First-principles data

| compound | symmetry | system | theory | remark | result | experimental value |
|---|---|---|---|---|---|---|
| Ga6PAs5(010) | Cm | 6.1 Å thick film | LDA | - | VBM depth below vacuum 5.17 eV | - |
| YHg | Pm-3m | (110) surface, 15.6 Å film | optB88-vdW | - | workfunction 3.76 eV | - |
| SiO2(110) | I-4 | 6.3 Å thick film | PBE0@PBE | - | calculated VBM–CBM gap 6.09 eV | bulk SiO2 (α-quartz, P3121): band gap 8.9 eV |
| Sc3CuS3TeSe | P-6 | - | LDA | doubtful: it includes the strain energy of another functional's geometry | energy relative to the composition-weighted average of Sc3CuS3Se2 and Sc3CuS3Te2 in their P-62m forms -3.866 meV per atom | - |
| CdZn3S2Se2 | P3m1 | - | PET-OMat-S+D3(BJ) (machine-learned potential) | - | formation energy -0.71 eV/atom | - |
| RuCoAl2 | Fm-3m | (110) surface, 6.2 Å film | PBEsol | - | average nearest-neighbor distance 2.486 Å; extent of the slab's atomic coordinates along the surface normal 4.165 Å; shortest interatomic distance 2.447 Å | - |
| PbGe2C(11-20) | P-6m2 | 5.9 Å thick film | LDA | doubtful: it includes the strain energy of another functional's geometry | surface energy γ 0.72 J/m2 | - |
| ordered Hf0.5Zr0.5STe | - | 2D sheet | PBEsol0 | - | calculated VBM–CBM gap 0.76 eV | - |
| TiSiO4 | P-6m2 | neutral Si vacancy, 36-atom cell, from the pure elements | PBE | - | formation energy E_f 16.14 eV | - |
| CuAlTi2O6 | R3 | - | PBE | - | cell volume per atom 10.1 Å^3/atom | - |
| 2H-Si0.5Ge0.5(10-10) | - | 13.6 Å thick hydrogen-passivated film | PBE | doubtful: it includes the strain energy of another functional's geometry | excess energy per unit surface area vs. the bulk and free H2 molecules 0.221 J/m2 | - |
| Rh | Fm-3m | (001) surface, 5.7 Å film | PBE | - | density of states within about 0.2 eV of the Fermi energy 1.594 states/eV per atom | - |
| BaZn2P2(101) | I4/mmm | 3.8 Å thick film | optB88-vdW | - | VBM depth below vacuum 4.31 eV | BaZn2P2 (I4/mmm): ionisation energy 4.9 eV (powder, photoelectron yield spectroscopy) |
| ordered PdTe0.25S1.75 | R3 | - | PET-OMat-S (machine-learned potential) | - | cell volume per atom 18.6 Å^3/atom | - |
| Zr5Al2C3 | C2/m | neutral point defect B_i, vs. pure elements, 30 atoms/cell | SevenNet-l3i5 (machine-learned potential) | - | formation energy E_f -0.11 eV | - |
| CSi3(11-20) | R3m | 3.4 Å thick film | PBE+D3 | doubtful: it includes the strain energy of another functional's geometry | surface energy γ 0.83 J/m2 | - |